formula  symmetry  case  theory  remark  result  measured
ordered HgS$_{0.5}$Te$_{0.5}$(11-20) surface  #160  t$_{film}$ = 8.8 Å  GGA-PBEsol  -  γ$_{surf}$ 0.13 J/m²  -
ordered Ta$_{0.5}$Nb$_{0.5}$P  #25  Bi on the Ta site (BiTa), 1 in every 8 substituted  GGA-PBE  -  mean density of states in a window of roughly ±0.4 eV centred on E$_F$ 0.347 states/eV per atom  -
ordered ZrAs$_{1.5}$P$_{0.5}$  #6  neutral As vacancy (VAs) (site 5 of 6), 24-atom host supercell  GGA-PBEsol  -  mean density of states in a window of roughly ±0.4 eV centred on E$_F$ 0.314 states/eV per atom  -
wurtzite BeO(10-10) surface  #186  t$_{film}$ = 11.7 Å  Tersoff (force field)  -  γ$_{surf}$ 0.75 J/m²  -
MgZnTe2  R3m  (11-20) surface, 11.0 Å film  HSE06@PBE  -  theoretical E$_g$ (direct) 2.744 eV  -
FeCoP  P-62m  -  revPBE  -  largest atomic spin magnetic moment 1.778 Bohr magnetons  -
PtBaSi$_3$  #107  Rb on the Ba site (RbBa), 1 in every 5 substituted  r²SCAN  -  unit-cell parameter a 4.413 angstrom; lattice constant c 10.10 angstrom; mean dopant-site bond length (CN = 17) 3.373 angstrom; volume change per atom -0.282 %  -
ZnMg$_2$  #15  -  GGA-PBE  -  atomic volume 19.6 Å³ per atom  -
Al$_3$GaN$_3$P  #156  In on the Al site (InAl) (next to 1 N), 1 in every 12 substituted  MACE-MPA-0 (machine-learned potential)  -  substitution energy 2.15 eV  -
Ni$_2$Fe$_5$(100) surface  #12  t$_{film}$ = 8.2 Å  GGA-PBE  -  work function Φ 4.26 eV  -
WZrC$_2$(11-20) surface  #187  t$_{film}$ = 6.2 Å  DFT-LDA  -  work function Φ 3.47 eV  -
NiFeB  #69  -  GGA-PBEsol  -  unit-cell parameter a 4.138 angstrom; b-axis lattice constant 6.958 angstrom; lattice constant c 7.138 angstrom; crystallographic density D$_x$ 8.101 g/cm^3; average nearest-neighbor distance 2.107 angstrom; smallest interatomic separation 2.069 angstrom  -
PbCl2-type CaF$_2$(010) surface  -  t$_{film}$ = 7.3 Å  vdW-DF-C09  -  γ$_{surf}$ 0.92 J/m²  CaF2 (Fm-3m): surface energy = 0.45 J/m² (298 K)
Al$_2$CuMg  -  (001)-oriented slab, ca. 7 Å thick, outermost aluminum exchanged for thallium  r2SCAN+D3(BJ)  doubtful  mean density of states in a window of roughly ±0.2 eV centred on E$_F$ 0.380 states/eV per atom  -
Al$_2$InSbAs$_2$(100) surface  #44  t$_{film}$ = 8.4 Å  HSE  -  theoretical band gap 1.53 eV  -
zinc-blende CdTe(110) surface  #216  t$_{film}$ = 9.1 Å  DFT-LDA  -  theoretical E$_g$ (direct) 1.361 eV  bulk CdTe (F-43m): band gap = 1.47 eV (300 K)
MoSe$_2$  -  2D slab  WC  -  ionization potential 5.39 eV  -
NiAs-type CrSb  -  -  AM05  -  net magnetization 1.26 μB/atom  -
GaIn$_2$N$_3$  #156  -  GGA-PBEsol  -  unit-cell parameter a 3.416 angstrom; lattice constant c 16.75 angstrom  -
IrMn$_3$  #194  neutral Ir on the Mn site (IrMn), 24-atom host supercell  GGA-PBE  -  mean outward NN displacement Δr around the defect 0.034 angstrom; maximum displacement of a host atom from its unrelaxed position 0.058 angstrom  -
TiNb$_2$HfC$_4$  #12  -  DFT-LDA  -  mean density of states in a window of roughly ±0.2 eV centred on E$_F$ 0.319 states/eV per atom  -
Co4Cu3  P3m1  Ni substituting for Cu (site 5 of 6), 16.7% Ni  GGA-PBEsol  -  unit-cell parameter a 2.467 angstrom; mean dopant-site bond length (CN = 12) 2.471 angstrom; volume change per atom -0.612 %  -
SnGeSi  P3m1  B substituting for Si (site 2 of 4), 1 in 12  GGA-PBEsol  doubtful  substitution energy 1.30 eV  -
Al$_2$MoTi$_3$N$_2$  #156  neutral N vacancy (VN) (next to 3 Mo and 3 Ti), relative to the pure elements, supercell of 32 atoms  PET-OMat-S (machine-learned potential)  -  formation energy 2.58 eV  -
TiZrHf$_2$S$_8$  #10  2D slab, 3L  r2SCAN+rVV10  -  ionization potential 6.57 eV  -
α-GaLiO$_2$  -  -  r2SCAN+D3(BJ)-ATM  -  atomic volume 8.7 Å³ per atom  GaLiO2 (Pna21): volume = 10.75 Å³/atom (diffraction)
LiCu3Al4O8  C2  Pb substituting for Al (site 1 of 3), 1 in 8  GGA-PBEsol  -  unit-cell parameter a 7.607 angstrom; b-axis lattice constant 7.759 angstrom; lattice constant c 6.358 angstrom; mean dopant-site bond length (CN = 4) 2.390 angstrom; volume change per atom 4.113 %  -
orthorhombic-I HfO$_2$(001) surface  -  t$_{film}$ = 10.1 Å  vdW-DF-C09  -  ionization potential 7.19 eV  -
PtTe  #166  neutral Te self-interstitial (Te$_{\mathrm{i}}$), 28-atom host supercell  GGA-PBEsol  -  maximum displacement of a host atom from its unrelaxed position 2.200 angstrom  -
Co3Ni2Si10  Immm  -  GFN1-xTB (tight binding)  -  atomic volume 14.0 Å³ per atom  -
ordered Ge$_{0.5}$Si$_{0.5}$O$_2$(100) surface  #113  t$_{film}$ = 8.7 Å  DFT-LDA  -  ionization potential 8.48 eV  -
θ-Al$_2$O$_3$(110) surface  -  t$_{film}$ = 11.4 Å  GGA-PBE  -  average nearest-neighbor distance 1.781 angstrom; film thickness t from the outermost nuclear positions 10.91 angstrom; smallest interatomic separation 1.738 angstrom  -